Simulation summary

formula, space group, system, functional, remark, result, measured
calcite CaCO₃, -, -, DFT-LDA, -, isotropic shear modulus 34.2 GPa; isotropic Young's modulus 91.3 GPa; isotropic Poisson's ratio 0.335; elastic constant C11 175 GPa; elastic constant C12 76.4 GPa; elastic constant C13 70.5 GPa, "shear modulus = 31.81 GPa (calcite, 298 K, Hill average from measured single-crystal stiffnesses, ultrasonic pulse), Young's modulus = 84 GPa (calcite, polycrystal, quasi-isotropic average), Poisson's ratio = 0.317 (calcite, 298 K, Hill average of single-crystal stiffnesses, ultrasonic pulse), C11 = 148.06 GPa (calcite, single crystal, 300 K), C12 = 55.78 GPa (calcite, single crystal, 300 K), C13 = 54.64 GPa (calcite, single crystal, 300 K)"
alpha-Li2IrO3, C2/m, -, LAK, -, volume 9 Å³/atom, -
hexagonal BaSn₅, "P6/mmm, No. 191", -, r2SCAN+rVV10, -, lattice constant a 5.365 Å; lattice constant c 7.151 Å, "a = 5.37, c = 7.097 Å (hexagonal, single crystal, 300 K, single-crystal X-ray diffraction)"
matlockite-type BaClF, -, -, BLYP, -, energy of formation -3.4 eV/atom, -
Rb5Li6B11O22, C2, -, BEEF-vdW, -, energy of formation -2.4 eV/atom, -
trigonal MnI₂, "P-3m1, No. 164", -, HSEsol, -, energy of formation -0.9 eV/atom, formation enthalpy = -59.3 kcal/mol (298 K)
trigonal PtSe₂, "P-3m1, No. 164", -, r2SCAN-L, -, volume 23 Å³/atom, volume = 20.18 Å³/atom (diffraction)
monoclinic K₃Cr₂P₃S₁₂, "P2₁/c, No. 14", -, DFT-LDA, it relaxed far from the starting structure, volume 24 Å³/atom, volume = 25.68 Å³/atom (diffraction)
cubic Ba₂CoWO₆, "Fm-3m, No. 225", -, DFT (r2SCAN), -, energy of formation -2.6 eV/atom, -
ZnAl2O4 spinel, Fd-3m, -, BLYP, the highest polar mode's, TO phonon at Γ 606 cm⁻¹, -
NiAs-type PtSn, "P6₃/mmc, No. 194", -, MS2, -, volume 20 Å³/atom, volume = 19.81 Å³/atom (diffraction)
Ag2WO4, Pnn2, -, r2SCAN+rVV10, without LO-TO splitting, top optical phonon 890 cm-1, "Ag2WO4 (Fd-3m): highest zone-centre phonon = 912 cm⁻¹ (powder, micro-Raman)"
rock-salt HfC, "Fm-3m, No. 225", -, r2SCAN+D3, -, lattice constant a 4.627 Å, a = 4.639 Å (NaCl type)
InSb, -, using the r2SCAN-rVV10 relaxed structure, LC-ωPBE, -, calculated least direct gap 4.41 eV, "band gap = 0.18 eV (sphalerite, at Γ)"
Ba3V2O8, R-3m, -, r2SCAN+rVV10, -, energy of formation -3.2 eV/atom, -
monoclinic ZrS₃, "P2₁/m, No. 11", -, SCAN, -, lattice constant a 5.180 Å; lattice constant b 3.651 Å; lattice constant c 9.237 Å; cell angle β 97.69 degrees, "a = 5.12, b = 3.62, c = 8.98 Å (powder X-ray diffraction, on the paper's own axes)"